With BLYP, we obtain for Mg2Cu4S3Se3 (#156) an atomic volume of 23 Å³ per atom.
Calculations on MoSSe (#156) with PBE+D3(BJ) yield an atomic volume of 18 Å³ per atom.
With DFT-r2SCAN, we obtain for Li6CuAl (#187) (remark: doubtful) an atomic volume of 16 Å³ per atom.
Calculations on BaHf2W2S6 (P4/mmm) with DFT-PBEsol yield an atomic volume of 20 Å³ per atom.
With PW91, we obtain for zinc-blende GaP (F-43m) an atomic volume of 21 Å³ per atom. When it is measured, the volume is 20.24 Å³/atom (diffraction).
With DFT-PBEsol, we obtain for rock salt bismuth monoselenide an atomic volume of 29 Å³ per atom. When it is measured, the volume is 26.87 Å³/atom (diffraction).
Calculations on Sr3Ti2HfO9 (#123) with DFT-PBE yield an atomic volume of 13 Å³ per atom.
Calculations on In2PN (R3m) with DFT-PBE yield an atomic volume of 21 Å³ per atom.
With DFT-PBEsol, we obtain for paraelectric lithium niobate (8 GPa) an atomic volume of 10 Å³ per atom. Experiment gives LiNbO3 (R-3c) at ambient pressure a volume of 10.29 Å³/atom (diffraction).
With PBE+D3(BJ), we obtain for cubic rubidium selenide ((110) in-plane biaxial strain of +0.8%) an atomic volume of 43 Å³ per atom. Experiment gives unstrained Rb2Se (Fm-3m) a volume of 42.97 Å³/atom (diffraction).
Calculations on silicon tetrabromide (#14) (1.5 GPa) with rev-vdW-DF2 yield an atomic volume of 29 Å³ per atom. In the lab, SiBr4 (P21/c) at ambient pressure shows a volume of 33.91 Å³/atom (147 K, diffraction).
With TPSS, we obtain for Hg2SSe (P3m1) an atomic volume of 29 Å³ per atom.
With DFT-PBEsol, we obtain for Au2ZnGeS4 (#121) (4.5 GPa) an atomic volume of 20 Å³ per atom.
With DFT-PBE, we obtain for NiCoSi4 (#123) an atomic volume of 13 Å³ per atom.
With MACE-MPA-0 (machine-learned potential), we obtain for BaSrTiSnO6 (#216) an atomic volume of 13 Å³ per atom.
With MACE-MPA-0 (machine-learned potential), we obtain for AgNiCuAl (#99) an atomic volume of 14 Å³ per atom.